Simulation summary

When monoclinic tungsten(VI) oxide (P2_1/c) (+1% [100] uniaxial strain) is calculated with PBE, the calculated smallest direct gap is 1.310 eV. As measured, unstrained WO3 (P21/c) has a smallest direct gap of 3.5 eV (direct optical gap, photoelectrochemical). We ran HSE06@PBE on MgCd2S3 (P63mc) (at 1.5 GPa) and found that its calculated smallest direct gap is 2.636 eV. When trigonal In5GaN6 (P3m1) is calculated with rSCAN, the calculated smallest direct gap is 0.170 eV. When rocksalt thallium(I) bromide (Fm-3m) (lattice parameters set to TlI values) is calculated with PBEsol0, the calculated smallest direct gap is 3.729 eV. In the lab, unstrained TlBr (Pm-3m) shows a smallest direct gap of 3.02 eV. When orthorhombic silicon disulfide (Ibam) (-2.25% [010] uniaxial strain) is calculated with HSE06, the calculated smallest direct gap is 4.115 eV. When orthorhombic titania (Pnma) ([100], [010] shear strain component = +2.25%) is calculated with HSE03, the calculated smallest direct gap is 4.701 eV. Measurements on unstrained TiO2 (anatase, I41/amd) find a smallest direct gap of 3.5 eV. When rhombohedral SnBiSbS4 (R3m) is calculated with rev-vdW-DF2 (remark: doubtful: the gap is so narrow that the bands may be crossed or inverted), the calculated smallest direct gap is 0.159 eV. When tetragonal YSc2InN4 (I-4m2) (biaxial ε∥ = +2%, (001) plane) is calculated with PBE, the calculated smallest direct gap is 0.748 eV. When trigonal HgZn3S3Se (P3m1) is calculated with HSE06@PBE, the calculated smallest direct gap is 1.907 eV. When hexagonal InB5N6 (P-62m) (P = 2 GPa) is calculated with HSE06@PBE, the calculated smallest direct gap is 3.372 eV. We ran PBEsol on monoclinic Ta3VN4O4 (Cm) (+3% [010] uniaxial strain) and found that its calculated smallest direct gap is 1.349 eV. When monoclinic GeHf5N8 (Pm) is calculated with HSE06, the calculated smallest direct gap is 2.554 eV. We ran HSE06 on orthorhombic ZrHf3O8 (Pmm2) and found that its calculated smallest direct gap is 6.137 eV. When beta-germanium(IV) nitride (+1% [0001] uniaxial strain) is calculated with HSE06@PBE, the calculated smallest direct gap is 3.257 eV. When ZrPtSi (F-43m) is calculated with GW (G0W0@PBEsol), the calculated smallest direct gap is 2.443 eV. We ran r2SCAN0 on rhombohedral GeBi2Se2Te2 (R3m) (remark: doubtful) and found that its calculated smallest direct gap is 0.607 eV. When Cd3Zn3S5Se (Cm) (+1% biaxial strain in the (001) plane) is calculated with PBE0@PBE, the calculated smallest direct gap is 3.053 eV. We ran PBE0 on 4H-SiC (P63mc) (-0.8% biaxial strain in the (0001) plane) and found that its calculated smallest direct gap is 5.290 eV. Measurements on unstrained SiC (cubic, F-43m) find a smallest direct gap of 6.0 eV (300 K). We ran HSE06@PBE on trigonal Ga4PAs3 (P3m1) (P = 4.5 GPa) and found that its calculated smallest direct gap is 1.492 eV. Experimentally, Ga4PAs3 (alloy, F-43m) has a band gap of 1.72 eV (film, photoluminescence). When orthorhombic Zr3GeO8 (Pmmm) is calculated with mBJ, the calculated smallest direct gap is 2.805 eV. When rhombohedral GeSc2TiO6 (R3) (biaxial ε∥ = +1%, (0001) plane) is calculated with LDA, the calculated smallest direct gap is 1.778 eV. We ran WC on cubic copper tantalum selenide (P-43m) (lattice parameters set to Cu3TaS4 values) and found that its calculated smallest direct gap is 1.835 eV. When a 2D sheet of SnSb2Te4 (in-plane strain: +1.5%, biaxial) is calculated with HSE06@PBE, the calculated smallest direct gap is 0.964 eV. When zinc-blende CdSe (F-43m) is calculated with GW (G0W0@PBE), the calculated smallest direct gap is 1.297 eV. Experimentally, CdSe (F-43m) has a band gap of 1.7 eV (zincblende, 300 K). We ran PBE0@PBE on θ-aluminum oxide (C2/m) and found that its calculated smallest direct gap is 7.282 eV. Measurements on Al2O3 (α, R-3c) find a band gap of 8.7 eV (single crystal). We ran HSE06@PBE on monoclinic Cd5Zn3Te8 (Cm) and found that its calculated smallest direct gap is 1.379 eV. We ran PBEsol on trigonal CdZnS2 (P3m1) and found that its calculated smallest direct gap is 1.297 eV. When hexagonal In2SeS (P-6m2) (biaxial ε∥ = +1%, (0001) plane) is calculated with HSE06, the calculated smallest direct gap is 1.159 eV. When hexagonal GaBNP (P-6m2) (P = 1 GPa) is calculated with LDA (VWN), the calculated smallest direct gap is 0.731 eV. When hexagonal HfSiC2 (P6_3mc) is calculated with HSE06@PBE, the calculated smallest direct gap is 1.901 eV. We ran PBEsol0 on monoclinic Mg2ScVO6 (Cc) and found that its calculated smallest direct gap is 4.397 eV. When tetragonal BaCaHf2O6 (I-42m) (lattice parameters set to SrCaHf2O6 values) is calculated with HSE06@PBE, the calculated smallest direct gap is 5.999 eV.